Computed values

When Rh (Fm-3m) is measured, the volume is 13.75 Å³/atom (diffraction).
Q: What does r2SCAN give for Rh (Fm-3m)?
A: The volume per atom is 14 Å³/atom.

Task: estimate the r2SCAN result for Y<sub>2</sub>Rh (I4/mcm, tetragonal).
Answer: volume per atom 25 Å³/atom

Task: estimate the r2SCAN result for KBaTa<sub>2</sub>O<sub>6</sub> (Fm-3m, cubic).
Answer: volume per atom 13 Å³/atom

Q: What does r2SCAN+rVV10 give for LiMo<sub>2</sub>S<sub>4</sub>F (R-3m, rhombohedral)?
A: The volume per atom is 16 Å³/atom.

Experimentally, TlSe (I4/mcm) has a volume of 28.02 Å³/atom (diffraction).
Q: What does HSE06 give for tetragonal TlSe (I4/mcm)?
A: The volume per atom is 30 Å³/atom.

Task: estimate the PBE result for CrTiOCl7 (Fmm2).
Answer: volume per atom 42 Å³/atom

Task: estimate the HSE06 result for K<sub>4</sub>Au<sub>2</sub>O (I4/mmm, tetragonal).
Answer: volume per atom 33 Å³/atom

Experiment gives Cd(OH)2 (Cm) a volume of 9.85 Å³/atom (diffraction).
Q: What does r2SCAN+D4 give for cadmium dihydroxide (P-3m1, trigonal)?
A: The volume per atom is 10 Å³/atom.